First-principles data

## C54 titanium disilicide (Fddd, #70), ε_[010] = -1.5%, uniaxial
MACE-MPA-0 (machine-learned potential) results
cell volume per atom: 13.8 A^3/atom
observed: unstrained TiSi2 (Fddd): volume = 14.14 Å³/atom (diffraction)

## rock-salt potassium fluoride, under biaxial strain of -1% in the (001) plane
PBEsol results
cell volume per atom: 18.4 A^3/atom
observed: unstrained KF (Fm-3m): volume = 19.11 Å³/atom (diffraction)

## CuIr (P4/mmm, #123)
PET-OMAD-S (machine-learned potential) results
cell volume per atom: 12.9 A^3/atom

## PdAuSn (I4/mmm)
PBE results
cell volume per atom: 19.5 A^3/atom

## cubic zirconium nitride, pressure: 8 GPa
r2SCAN results
cell volume per atom: 11.7 A^3/atom
observed: ZrN (Fm-3m) at ambient pressure: volume = 11.99 Å³/atom (diffraction)

## Ga2BAs2Sb (I-4m2)
PBEsol results
cell volume per atom: 21.1 A^3/atom

## K (Im-3m)
CHGNet 0.3.0 (machine-learned potential) results
cell volume per atom: 71.8 A^3/atom
observed: volume = 75.62 Å³/atom (diffraction)

## lead sulfide (PbS) (P63/mmc, #194)
PET-MAD-S 1.6 (machine-learned potential) results
cell volume per atom: 32.5 A^3/atom
observed: PbS (Fm-3m): volume = 25.98 Å³/atom (200 K, diffraction)

## Ti (P6/mmm)
PBEsol results
cell volume per atom: 16.5 A^3/atom
observed: Ti (P63/mmc): volume = 17.66 Å³/atom (diffraction)

## niobium tin carbide MAX phase
AM05 results
cell volume per atom: 15.6 A^3/atom

## rutile germanium dioxide (P42/mnm, #136)
rigid-ion Morse (force field) results
cell volume per atom: 9.4 A^3/atom
observed: volume = 9.22 Å³/atom (diffraction)

## fcc vanadium dihydride, under biaxial strain of -1% in the (001) plane
PBE results
cell volume per atom: 6.2 A^3/atom
observed: unstrained VH2 (Fm-3m): volume = 6.49 Å³/atom (diffraction)

## Au (Im-3m)
PET-OMAD-S (machine-learned potential) results
cell volume per atom: 17.0 A^3/atom
observed: Au (Fm-3m): volume = 16.88 Å³/atom (293 K, diffraction)

## aluminum arsenide (AlAs), under biaxial strain of -0.8% in the (110) plane
r2SCAN results
cell volume per atom: 22.6 A^3/atom
observed: unstrained AlAs (F-43m): volume = 22.67 Å³/atom (diffraction)

## CuAu-ordered InGaP2 (P-4m2)
LDA results
cell volume per atom: 22.0 A^3/atom

## NaNCO (R3m, #160), under biaxial strain of +2% in the (11-20) plane
AM05 results
cell volume per atom: 15.2 A^3/atom
observed: unstrained NaNCO (R3m): volume = 13.93 Å³/atom (diffraction)

## indium phosphide (InP), ε_[001] = -1.5%, uniaxial
rev-vdW-DF2 results
cell volume per atom: 26.3 A^3/atom
observed: unstrained InP (F-43m): volume = 25.27 Å³/atom (diffraction)

## KI (Fm-3m)
PET-OMAD-S (machine-learned potential) results
cell volume per atom: 43.0 A^3/atom
observed: volume = 43.78 Å³/atom (diffraction)

## antifluorite sodium sulfide, pressure: 3 GPa
PBE+D3(BJ) results
cell volume per atom: 20.5 A^3/atom
observed: Na2S (Fm-3m) at ambient pressure: volume = 23.39 Å³/atom (diffraction)

## CsCl-type CsI (Pm-3m)
PBEsol results
cell volume per atom: 46.0 A^3/atom
observed: volume = 47.62 Å³/atom (diffraction)

## HfZrCSi (P4/mmm, #123)
LDA results
cell volume per atom: 15.3 A^3/atom

## rock-salt yttrium arsenide, under biaxial strain of -3% in the (001) plane
PBEsol results
cell volume per atom: 22.5 A^3/atom
observed: unstrained YAs (Fm-3m): volume = 24.21 Å³/atom (diffraction)

## purple plague (AuAl2) (Fm-3m), +0.8% biaxial strain in the (110) plane
PET-OMat-S (machine-learned potential) results
cell volume per atom: 18.5 A^3/atom
observed: unstrained AuAl2 (Fm-3m): volume = 18.00 Å³/atom (diffraction)

## zinc telluride (ZnTe), under biaxial strain of -1.5% in the (001) plane
PET-OMAD-S (machine-learned potential) results
cell volume per atom: 27.6 A^3/atom
observed: unstrained ZnTe (F-43m): volume = 28.22 Å³/atom (diffraction)